formula  symmetry  system  functional  remark  result  observed
monoclinic PtCl3I  C2/m  -2.4% (001) biaxial strain  LC-ωPBE+SOC  -  computed smallest direct gap 6.153 eV  -
tetragonal GaZnSrGe2  I-4m2  at the lattice parameters of SrMgGaGe2  GGA-PBEsol  -  resistivity times mean free path, ρλ (along c) 12.23 10⁻¹⁶ Ω m²  -
trigonal Ga2ZnAu2  P-3m1  -  r2SCAN meta-GGA  -  volume 17.8 Å³ per atom  -
Ta2Pb2CGe3  Pmm2  -  GGA-PBEsol  -  volume 24.1 Å³ per atom  -
hexagonal Ag3Nb4  P6/mmm  -  r2SCAN meta-GGA  -  volume 17.7 Å³ per atom  -
monoclinic HfLaSrBaO6  Cm  -  OFR2  -  density of states within about 0.4 eV of the Fermi level 0.923 states/eV per atom  -
monoclinic Ga3LuSiGe3O14  C2/m  -  r2SCAN meta-GGA  -  mean electron effective mass 0.28 electron masses  -
monoclinic LaSrBa2O4  C2/m  -  GGA-PBEsol  -  volume 18.4 Å³ per atom  -
LiHg2BSe4  I-4  +1.5% biaxial strain in the (001) plane  r2SCAN meta-GGA  doubtful  mean electronic relative permittivity 8.632; long-wavelength refractive index (mean over directions) 2.938  -
tetragonal BaAgOH  P4/nmm  -  r2SCAN meta-GGA  -  formation energy -1.21 eV per atom  -
CuC4N2H4Cl2  C2/m  at 3 GPa  r2SCAN+D4  -  computed band gap 0.98 eV  -
rhombohedral IrTi3Zr2  R-3m  -  LDA (VWN)  -  density of states within about 0.2 eV of the Fermi level 1.119 states/eV per atom  -
Cu2InGaO4  Pmma  -  PET-OMat-S (machine-learned potential)  -  volume 12.8 Å³ per atom  -
Ag2ZnSnTe4  I-42m  -  HSE06 hybrid DFT  -  computed band gap 0.40 eV  -
zircon-type HfSiO4  -  (001) biaxial strain, ε_∥ = +3%, ε_⊥ = 0  GGA-PBEsol  -  lowest optical phonon at the zone centre (negative if imaginary) 144.4 cm⁻¹; mean electronic relative permittivity 3.989; long-wavelength refractive index (mean over directions) 1.997; birefringence (extraordinary less ordinary index) 0.082  unstrained HfSiO4 (phase not stated): electronic permittivity = 3.8
monoclinic GaV3O8  Cm  under uniaxial strain of -2.4% in the [010] direction  PBEsol+SOC  -  largest spin moment on one atom 0.879 μB; largest orbital moment on one atom, in size 0.018 μB  -
hexagonal Al3PtZr3Ge2  P-62m  -  GGA-PBEsol  -  density 7.430 g/cm³; mean distance to the nearest neighbour 2.643 Å; lattice constant a 6.804 Å; lattice constant c 3.874 Å; mean distance from the Pt site to its 9 nearest neighbours 2.628 Å  -
orthorhombic Mo5Ti3  Fmmm  -  GGA-PBEsol  -  volume 15.3 Å³ per atom  -
orthorhombic AuPtCoMn  Pmmm  -  HSEsol  not the ground state; doubtful: the run may have ended in a false, metastable or unconverged electronic or spin state  net magnetic moment 0.51 μB per atom  -
In2Ga3As3Bi2  R3m  -  r2SCAN+SOC  -  density of states within about 0.2 eV of the Fermi level 0.100 states/eV per atom  -
trigonal ordered Cd0.125Hg0.375Zn0.5Se  P3m1  -  PET-OMat-S+D3(BJ) (machine-learned potential)  -  bulk modulus 54 GPa  -
orthorhombic ZnAg2SiSe3S  Pmn21  -  r2SCAN meta-GGA  -  formation energy -0.50 eV per atom  -
tetragonal LiBrF4  I-4  -  r2SCAN+D3(BJ)-ATM  -  computed band gap 3.78 eV  -
In2Al4P3Sb3  P3m1  -  r2SCAN meta-GGA  -  formation energy -0.35 eV per atom  -
orthorhombic MgSiN2  Pna21  -0.8% (001) biaxial strain  r2SCAN meta-GGA  without LO-TO splitting  highest zone-center phonon frequency 974 cm⁻¹  unstrained MgSiN2 (wurtzite-derived orthorhombic, Pna21): highest zone-centre phonon = 1026 cm⁻¹ (powder, Raman)
HfTa2Mo3C6  P4/mmm  -  HSE06 hybrid DFT  -  density of states within about 0.4 eV of the Fermi level 0.355 states/eV per atom  -
tetragonal ordered Al0.5In0.5O  I4mm  under uniaxial strain of -1% in the [110] direction  DD-r2SCANH  -  computed smallest direct gap 4.537 eV  -
monoclinic ordered PbZn1.5Cd0.5O3  C2  -  HISS+SOC  -  mean electron effective mass 0.48 electron masses  -
orthorhombic Sc4AsP2Te  Cmmm  -  optB88-vdW  -  density of states within about 0.2 eV of the Fermi level 0.258 states/eV per atom  -
tetragonal Pt3Au  I4/mmm  -  GGA-PBEsol  -  resistivity times mean free path, ρλ (in the basal plane) 6.369 10⁻¹⁶ Ω m²; resistivity times mean free path, ρλ (along c) 6.553 10⁻¹⁶ Ω m²  -
rhombohedral ordered Mg0.4Cd0.2Zn0.4Se  R3m  +1.5% (0001) biaxial strain  GGA-PBEsol  without LO-TO splitting  highest zone-center phonon frequency 310 cm⁻¹  -
hexagonal WB4  P63/mmc  -  DFT-LDA  -  formation energy -0.27 eV per atom  -